Li6CSe (space group P-6m2) / GGA-PBEsol (remark: doubtful) / V/N: 13.3 Å³ per atom
GaAlO3 (space group R3c) / r²SCAN / V/N: 9.1 Å³ per atom
YTaO4 (space group P2_1/c) / SevenNet-l3i5 (machine-learned potential) / V/N: 13.5 Å³ per atom; vs experiment: YTaO4 (P2/c): volume 12.21 Å³/atom (diffraction)
PtCu5 (space group Cmmm), -1% uniaxial strain parallel to [001] / r²SCAN / V/N: 12.2 Å³ per atom
HfGeO4 (space group Cmmm), (001) in-plane biaxial strain of +1.5% / SevenNet-l3i5 (machine-learned potential) / V/N: 11.5 Å³ per atom; vs experiment: unstrained HfGeO4 (I41/a): volume 10.34 Å³/atom (diffraction)
MgGd2Si2 (space group P4/mbm) / PBE+U / V/N: 22.4 Å³ per atom
Cs2PbSnI6 (space group P4/m), (001) in-plane biaxial strain of -1.2% / GGA-PBEsol / V/N: 45.4 Å³ per atom
tetragonal BaFe2As2, (001) in-plane biaxial strain of -1.5% / PET-MAD-S 1.6 (machine-learned potential) / V/N: 19.3 Å³ per atom; vs experiment: unstrained BaFe2As2 (I4/mmm): volume 20.43 Å³/atom (293 K, diffraction)